Formula	Symmetry	System	Functional	Volume [Å3/atom]	experiment
Sn2GeMgSe4	Pm	-	r2SCAN+rVV10	25	-
ScBi intermetallic	Pm-3m, cubic	-	PET-OMat-S (machine-learned potential)	26	-
Pb7SSe4Te2	R-3m, rhombohedral	uniaxially strained by +0.8% along [11-20]	PET-OMat-S (machine-learned potential)	31	-
zinc gallium selenide (ZnGa2Se4)	Fd-3m, cubic	uniaxially strained by -4.5% along [110]	DFT-r2SCAN	21	-
MgCd3S3Se	Fmmm	-	DFT-r2SCAN	20	-
molybdenum sulfide (Mo2S3)	P21/m, monoclinic	-	DFT-PBEsol	16	volume 16.48 Å³/atom (diffraction)
K2CdSiTe4	I-42m, tetragonal	+1% isotropic strain within the (110) plane	DFT-HSE06	34	-
RbPtF6	R-3m	-	optPBE-vdW	17	-